compound & symmetry & system & method & remark & result & expt. \\
\hline
Ta₂NbRu₃ & P4/mmm & - & DFT (PBEsol) & - & DOS within ~0.2 eV of E_F 0.742 states/eV per atom; G_Hill 81.23 GPa; Hill-averaged Young's modulus 219.6 GPa; C11 383.9 GPa; C12 150.8 GPa; C13 199.7 GPa & - \\
HfAu2Zn & Fm-3m & - & DFT (r2SCAN) & - & DOS within ~0.2 eV of E_F 0.386 states/eV per atom & - \\
Ta₂VWC₂ & P3m1 & - & DFT (r2SCAN) & - & DOS within ~0.2 eV of E_F 0.401 states/eV per atom; G_Hill 140.3 GPa; Hill-averaged Young's modulus 359.1 GPa; C11 495.4 GPa; C12 165.3 GPa; C13 156.2 GPa & - \\
Mo₃ZrN₄ & P6̄m2 & - & optB88-vdW & - & DOS within ~0.2 eV of E_F 0.481 states/eV per atom & - \\
Pt & Fm-3m & - & DFT (r2SCAN) & - & DOS within ~0.2 eV of E_F 1.741 states/eV per atom; average Fermi velocity 4.296 10⁵ m/s; G_Hill 52.00 GPa; Hill-averaged Young's modulus 146.7 GPa; C11 330.7 GPa; C12 244.3 GPa & shear modulus = 61 GPa (fcc), Young's modulus = 167 GPa (293 K), C11 = 347 GPa (cubic, single crystal, 298 K), C12 = 251 GPa (cubic, single crystal, 298 K) \\
TiTaC2 & P4/mmm & on the lattice of ZrTaC2 & DFT-LDA & - & DOS within ~0.2 eV of E_F 0.329 states/eV per atom; average Fermi velocity 6.316 10⁵ m/s & - \\
Ba₂N & R3̄m & +3% biaxial strain in the (0001) plane, other dimensions held & optB88-vdW & - & DOS within ~0.2 eV of E_F 0.523 states/eV per atom; average Fermi velocity 3.165 10⁵ m/s; mean in-plane stress σ_∥ (positive = tensile) 2.150 GPa & - \\
LaAuGe & P6₃mc & -0.8% uniaxial strain along [0001] & r2SCAN+SOC & doubtful & DOS within ~0.2 eV of E_F 0.168 states/eV per atom & - \\
HfTiN₂ & P4/nmm & - & DFT (r2SCAN) & - & DOS within ~0.2 eV of E_F 0.372 states/eV per atom & - \\
Pt₃In & Pm3̄m & on the lattice of Ag3In & DFT (PBEsol) & - & DOS within ~0.2 eV of E_F 0.863 states/eV per atom; average Fermi velocity 3.519 10⁵ m/s; G_Hill 43.00 GPa; Hill-averaged Young's modulus 115.2 GPa; C11 166.0 GPa; C12 97.12 GPa & - \\
SbIn & Pm3̄m & on the lattice of RhIn & DFT (PBEsol) & - & DOS within ~0.2 eV of E_F 0.393 states/eV per atom; average Fermi velocity 16.59 10⁵ m/s; ħω_p (directional average) 14.64 eV; direction-averaged ρλ 4.277 10⁻¹⁶ Ω m² & - \\
rock-salt HfN & Fm3̄m & - & DFT (r2SCAN) & - & DOS within ~0.2 eV of E_F 0.298 states/eV per atom; average Fermi velocity 11.14 10⁵ m/s; ħω_p (directional average) 9.340 eV; direction-averaged ρλ 6.543 10⁻¹⁶ Ω m² & HfN (Fm-3m): plasma energy = 8.09 eV (film, 295 K, Drude-Lorentz fit to published optical spectra) \\
CsCl-type YZn & - & -1% biaxial strain in the (001) plane & DFT (PBE) & - & DOS within ~0.2 eV of E_F 1.130 states/eV per atom; average Fermi velocity 2.890 10⁵ m/s; strain energy E_s 1.178 meV/atom; mean in-plane stress σ_∥ (positive = tensile) -0.878 GPa & - \\
TiWRuC & P6₃mc & - & DFT (PBEsol) & - & DOS within ~0.2 eV of E_F 0.642 states/eV per atom; G_Hill 91.64 GPa; Hill-averaged Young's modulus 247.0 GPa; C11 434.7 GPa; C12 201.9 GPa; C13 163.2 GPa & - \\
ε-TiH2 & I4/mmm & - & DFT (r2SCAN) & - & DOS within ~0.2 eV of E_F 0.320 states/eV per atom & - \\
BaBi₃ & Pm3̄m & - & DFT-LDA & doubtful & DOS within ~0.2 eV of E_F 0.544 states/eV per atom; average Fermi velocity 8.361 10⁵ m/s & - \\
Nb2AlC MAX phase & P63/mmc & at 4 GPa & revPBE & - & DOS within ~0.2 eV of E_F 0.381 states/eV per atom & - \\
WMoN & R3m & - & DFT (PBE) & - & DOS within ~0.2 eV of E_F 0.564 states/eV per atom; average Fermi velocity 3.888 10⁵ m/s & - \\
delta-TiN & - & - & PW91 & - & DOS within ~0.2 eV of E_F 0.432 states/eV per atom; average Fermi velocity 6.896 10⁵ m/s; ħω_p (directional average) 7.620 eV; direction-averaged ρλ 6.060 10⁻¹⁶ Ω m² & plasma energy = 7 eV \\
HfTiSi₄ & F222 & - & PW91 & - & DOS within ~0.2 eV of E_F 0.339 states/eV per atom & - \\
β1-Cu₃Al & - & at 5 GPa & DFT (PBEsol) & - & DOS within ~0.2 eV of E_F 0.264 states/eV per atom; average Fermi velocity 11.75 10⁵ m/s; ħω_p (directional average) 9.244 eV; direction-averaged ρλ 6.931 10⁻¹⁶ Ω m² & - \\
LaTe & Fm-3m & on the lattice of InTe & DFT (r2SCAN) & - & DOS within ~0.2 eV of E_F 0.583 states/eV per atom; average Fermi velocity 7.531 10⁵ m/s & - \\
C15 ZrZn₂ & Fd3̄m & -2% uniaxial strain along [001] & DFT (PBEsol) & - & DOS within ~0.2 eV of E_F 1.217 states/eV per atom; ħω_p (directional average) 3.815 eV; in-plane Drude plasma frequency 3.834 eV; Drude plasma energy ħω_p along the c axis 3.777 eV; direction-averaged ρλ 9.700 10⁻¹⁶ Ω m²; product of resistivity and electron mean free path in the ab plane 9.521 10⁻¹⁶ Ω m² & - \\
rock-salt TaC & Fm-3m & - & DFT (PBE) & - & DOS within ~0.2 eV of E_F 0.322 states/eV per atom; average Fermi velocity 9.456 10⁵ m/s; ħω_p (directional average) 8.163 eV; direction-averaged ρλ 7.061 10⁻¹⁶ Ω m² & plasma energy = 7.9 eV (fit to optical phase data) \\